Computed values

With r²SCAN+D3(BJ), we obtain for monoclinic GePd2Se6 in C2/m a D(E) averaged from about 0.2 eV below to about 0.2 eV above EF of 0.225 states/eV per atom.
Calculations on monoclinic AgLaSrZn in Cm with PET-MAD-S 1.6 (machine-learned potential) yield a volume of 29.2 Å³ per atom.
Calculations on trigonal STeTi in P3m1 ((0001) biaxial strain, ε = +1.2%) with rev-vdW-DF2 yield a D(E) averaged from about 0.2 eV below to about 0.2 eV above EF of 0.469 states/eV per atom, a strain energy of 1.745 meV atom⁻¹ and an average in-plane stress (σxx + σyy)/2 (tensile > 0) of 1.271 GPa.
Calculations on tetragonal CuIn2O4 in I4/mmm with SevenNet-l3i5 (machine-learned potential) yield a formation energy of -1.06 eV atom⁻¹.
Calculations on monoclinic C12H12S4 in P21/c (pressurized to 4 GPa) with DFT (LDA) yield a volume of 8.1 Å³ per atom. In the lab, C12H12S4 (P21/c) at ambient pressure shows a volume of 10.66 Å³/atom (296 K, diffraction).
Calculations on Zn2TiTe4 in I-42m with PET-OMAD-S (machine-learned potential) (remark: without LO-TO splitting) yield a top zone-centre optical mode of 285 1/cm.
Calculations on HfVSb in I4/mmm (+0.5% biaxial strain in the (110) plane) with PET-OMat-S (machine-learned potential) yield a volume of 19.4 Å³ per atom.
Calculations on layered LiNbO2 (-3% [1-100] uniaxial strain) with DFT-HSE06 yield an average lateral strain of 0.612 %.
With rVV10, we obtain for triclinic C17Fe5O16Pd in P-1 a min. optical phonon freq. at Γ (imag. as negative) of 20.05 1/cm.
With DFT (LDA), we obtain for cubic MoOsTa2 in Fm-3m a volume of 15.6 Å³ per atom.
With DFT-PBEsol, we obtain for Zr6Sn3N2 in C2/m a formation energy of -0.98 eV atom⁻¹.
With PBEsol+DMFT, we obtain for hexagonal NbNi7 in P-6m2 a largest screened d-shell local moment in the paramagnetic phase of 0.286 μB, a max. d-shell μ_inst of 1.746 μB and a quasiparticle mass enhancement of 1.741.
With DD-RSH-CAM, we obtain for tetragonal CaMgRb2Sb2 in P-4m2 a calculated band gap of 1.91 eV.
Calculations on tetragonal Cl5STl2V in I4mm ((001) biaxial strain, ε = +1%) with DFT (LDA) (remark: doubtful: the result may owe much to the strain of another method's geometry) yield a calculated band gap of 0.59 eV.
Calculations on cubic AgAlCuMn in F-43m with PBEsol+DMFT yield a largest screened d-shell local moment in the paramagnetic phase of 3.492 μB and a max. d-shell μ_inst of 3.628 μB.
Calculations on orthorhombic CaMn2O5 in Pmmn (+1% [001] uniaxial strain) with DFT-r2SCAN yield a total magnetic moment per atom of 0.00 μ_B/atom.
With DFT-PBEsol, we obtain for rhombohedral B2GaO6Sc in R-3 an electron effective mass m* of 1.65 m_0.
Calculations on tetragonal CoFe2Nb3 in P4/mmm with DFT-r2SCAN yield a power reflection coefficient at 589 nm of 54.57 %, a RI at 589 nm of 3.408, an absorption index k at 589 nm of 3.252, a RI at 193 nm of 1.025 and an absorption index k at 193 nm of 2.637.
Calculations on Mn2CrGeS6 in R3 with HISS yield a calculated band gap of 0.00 eV.
With DFT-PBEsol, we obtain for monoclinic MgNa4Se6Si2 in C2 (-3% [100] uniaxial strain) a volume of 22.9 Å³ per atom.
Calculations on hexagonal AlCoLa3S7 in P63 (FM ordering) with DFT-r2SCAN yield a maximum atom-resolved spin moment of 2.452 μB.
With DFT-PBEsol, we obtain for orthorhombic Ag3Re5 in Cmm2 a D(E) averaged from about 0.2 eV below to about 0.2 eV above EF of 0.759 states/eV per atom.
Calculations on trigonal F6MgSn in P312 with DFT-PBEsol yield a static εr of 5.3.
Calculations on trigonal Sn4Te10V in P-3m1 with HSEsol yield a maximum atom-resolved spin moment of 2.227 μB.
With DFT-HSE06, we obtain for Hf3Ti2In3 in Immm a ΘD (elastic) of 284.0 K.
With DFT-r2SCAN, we obtain for monoclinic Br4Cs2O2U in C2/m a ΘD (elastic) of 106.0 K.
With PBEsol+SOC, we obtain for cubic Cu6InO8 in Fm-3m a calculated band gap of 0.00 eV.
With DFT-HSE06, we obtain for tetragonal Au4Mg3Ta in P4/mmm (in the unit cell of Mg3HfAu4) a c33 of 117.2 GPa, a c44 of 60.11 GPa, a Poisson's ratio (Voigt–Reuss–Hill average) of 0.323, a polycrystalline P-wave velocity of 3.321 km s⁻¹, a transverse acoustic velocity vT in polycrystalline form of 1.698 km s⁻¹ and a ΘD (elastic) of 215.2 K.
Calculations on cubic CoFeTaTi in F-43m ((001) biaxial strain, ε = -3%) with DFT-r2SCAN yield a D(E) averaged from about 0.2 eV below to about 0.2 eV above EF of 0.613 states/eV per atom, a mean Fermi speed of 3.358 10⁵ m/s, a DOS spin polarization near EF of 61.03 % and a maximum atom-resolved spin moment of 1.353 μB.
With DFT-r2SCAN, we obtain for La2CoAg in P21/m (-1.5% uniaxial strain along [010]) a calculated band gap of 0.00 eV.
With DFT-PBEsol, we obtain for cubic InLi2Ni in F-43m a ρ of 5.430 g cm⁻³, a mean NN distance of 2.650 Å, a cell parameter a of 6.120 Å and an average of the 8 shortest interatomic distances from the Ni site of 2.650 Å.
Calculations on Mn3GaVSe8 in R3m (-0.5% biaxial strain in the (0001) plane) with DFT-HSE06 (remark: doubtful) yield a maximum atom-resolved spin moment of 3.466 μB.